DFT results

Within LDA, a sheet of 1T-SnSe2 (P-3m1) (4 layers) is found to have a calculated smallest direct gap of 0.742 eV. Experimentally, bulk SnSe2 (CdI2 type, P-3m1) has a smallest direct gap of 1.62 eV (single crystal, 300 K, forbidden direct transitions, optical absorption edge).

Within PBE+D3(BJ), an atomically thin sheet of ordered SnS₀.₅Se₁.₅ (Pm, no. 6) (3-layer stack) is found to have an average distance from each atom to its closest neighbor of 2.662 Å, a thickness d from the bottommost to the topmost atom of 15.20 Å and an average spacing between neighboring layers of 5.993 Å.

the SrAgAs(112̄0) surface (P6₃/mmc, no. 194) (8.9 Å thick film) was studied in PBE+D3(BJ), where its EA equals 3.32 eV.

An atomically thin sheet of bismuth(III) telluride (R3̄m, no. 166) (layer number N = 1) was studied in HSE06@PBE, where its calculated band gap equals 1.49 eV. As measured, Bi2Te3 (rhombohedral tetradymite, R-3m) has a band gap of 0.14 eV (film, 10 layers, 300 K, ARPES).

The (010) surface of Ta2W2Mo (Cm) (9.0 Å film) was studied in LDA+SOC, where its calculated band gap equals 0.00 eV.

Within PBEsol, TiHf₂NbO₈ (Pmmm, no. 47) is found to have a net magnetization of 0.03 μ_B/atom.

Within optB88-vdW, Ga on the Al site (Ga_Al) in Ti₄Al₂CN (P3̄m1, no. 164) (12.5% Ga-doped) is found to have an average DOS within approximately ±0.4 eV of the Fermi level of 0.423 states/eV per atom.

Within r2SCAN, N substituting for O (next to 2 Ir and 1 Ti) in TiIrO4 (Cmmm) (1 in 16) is found to have an average DOS within approximately ±0.4 eV of the Fermi level of 0.339 states/eV per atom.

Within HSE06@PBE, Bi on the Mg site (Bi_Mg) in perovskite potassium magnesium trifluoride (25% Bi-doped) is found to have a total magnetic moment per cell of 1 Bohr magnetons and a maximum spin magnetic moment on a single atom of 0.293 Bohr magnetons.

An atomically thin sheet of nickel thiogallate was studied in r2SCAN, where its VBM depth below vacuum equals 4.98 eV.

Within PW91, Cs₃Rb₃Au₂Ge₈ (Pmm2, no. 25) (remark: doubtful) is found to have a harmonic mean of the directional hole effective masses of 0.410 m0.

The (001) surface of MgGeO2 (Pnma) (10.1 Å film) was studied in LDA, where its EA equals 3.92 eV.

Y substituting for La in fcc La (Fm-3m) (1 in 27) was studied in PBEsol, where its average DOS within approximately ±0.4 eV of the Fermi level equals 1.628 states/eV per atom.

alpha-gallia (R3̄c, no. 167) was studied in PBEsol, where its formation energy equals -1.93 eV atom⁻¹. Experimentally, Ga2O3 (C2/m) has a formation enthalpy of -259.9 kcal/mol, or -2.254 eV/atom (298 K).

Within LDA, zirconium oxide (Ccce, no. 68) (+2% biaxial strain in the (110) plane) is found to have a calculated widest band gap in the vicinity of the Fermi level of 3.938 eV and a calculated highest occupied to lowest unoccupied eigenvalue gap of 3.938 eV. Experimentally, unstrained ZrO2 (phase not stated) has a band gap of 5.8 eV.

Within PBEsol, the (0001) surface of β-MoSi2 (P6222) (8.8 Å film) is found to have a WF of 4.27 eV. As measured, MoSi2 (I4/mmm) has a work function of 4.73 eV.

Within EAM (force field), Fe2PtNi (Pmmm) is found to have an incompressibility of 167 GPa.

Within PBEsol, the YScInN₃(112̄0) surface (P3m1, no. 156) (10.0 Å thick film) is found to have a γ_surf of 2.09 J m⁻².

Within LDA, BaSrTiSnO₆ (F4̄3m, no. 216) is found to have an a-axis lattice constant of 7.947 Å.

the molybdenum tetraphosphide(001) surface (C2/c, no. 15) (5.4 Å thick film) was studied in PBEsol, where its γ_surf equals 1.23 J m⁻².

the KFeCl₃(001) surface (Pnma, no. 62) (21.3 Å thick film) was studied in LDA, where its maximum spin magnetic moment on a single atom equals 3.475 Bohr magnetons.

the perovskite yttrium orthochromite(100) surface (8.3 Å thick film) was studied in PBEsol (remark: not the ground state), where its EA equals 3.60 eV.

The (100) surface of Ta2O5 (Pmmn) (5.8 Å film) was studied in PBE, where its calculated band gap equals 2.14 eV. In experiments on bulk Ta2O5 (phase not stated), the band gap is 4.2 eV (300 K).

Within PBE, the indium sesquioxide(100) surface (C2/m, no. 12) (11.6 Å thick film) (remark: doubtful: it includes the strain energy of another functional's geometry) is found to have a γ_surf of 0.65 J m⁻².

Within PBEsol, the AuCuSn₂(001) surface (Pnnm, no. 58) (6.4 Å thick film) is found to have an average DOS within approximately ±0.2 eV of the Fermi level of 0.660 states/eV per atom.

Vanadium on the Zr site in ordered Zr₀.₂₅Ti₀.₇₅N (Pm3̄m, no. 221) (sublattice concentration 1/4) was studied in r2SCAN, where its average DOS within approximately ±0.4 eV of the Fermi level equals 0.424 states/eV per atom.

Within MS2, a neutral P vacancy (V_P) in zincblende gallium(III) phosphide (F4̄3m, no. 216) (32-atom supercell) (remark: doubtful) is found to have a total magnetic moment per cell of 0.333 Bohr magnetons and a maximum spin magnetic moment on a single atom of 0.021 Bohr magnetons.

Within PBEsol, the (010) surface of Ti4CN3 (C2/m) (6.0 Å film) is found to have an average distance from each atom to its closest neighbor of 1.997 Å, a film thickness measured between the outermost atomic centers of 4.614 Å and a shortest interatomic distance of 1.945 Å.

Within LDA, the (11-20) surface of CdPbSTe (R3m) (4.2 Å film) (remark: doubtful: it includes the strain energy of another functional's geometry) is found to have a γ_surf of 0.35 J m⁻².

Within PET-OMat-S (machine-learned potential), the Al₅GaN₆(101̄0) surface (P31m, no. 157) (14.1 Å thick film) is found to have a γ_surf of 2.25 J m⁻².

Within LDA, the Ba₂MnO₃(001) surface (C2/c, no. 15) (19.0 Å thick film) (remark: not the ground state) is found to have a maximum spin magnetic moment on a single atom of 4.213 Bohr magnetons.

Within PBEsol, In on the Mg site (In_Mg) in MgSnAs₂ (R3m, no. 160) (14.3% In-doped) is found to have an a-axis lattice constant of 4.311 Å, a c-axis length of 20.76 Å, a mean dopant–neighbour distance over the 4 closest atoms of 2.627 Å and a volume change per atom of 0.953 %.